{"compound": "HfTiSi₂", "space_group": "#26", "system": "under uniaxial strain of -1.2% in the [100] direction", "method": "CHGNet 0.3.0 (machine-learned potential)", "average volume per atom [Å3/atom]": 16}
{"compound": "WMo₇N₈", "space_group": "#10", "method": "MACE-MPA-0 (machine-learned potential)", "average volume per atom [Å3/atom]": 10}
{"compound": "CaF2-type NiSi₂", "method": "GGA-PBE", "average volume per atom [Å3/atom]": 14, "experiment": "volume = 13.17 Å³/atom (diffraction)"}
{"compound": "anhydrite (CaSO₄)", "space_group": "#63", "system": "(010) biaxial strain, ε = -1.5%", "method": "GGA-PBEsol", "average volume per atom [Å3/atom]": 12, "experiment": "unstrained CaSO4 (Cmcm): volume = 12.72 Å³/atom (diffraction)"}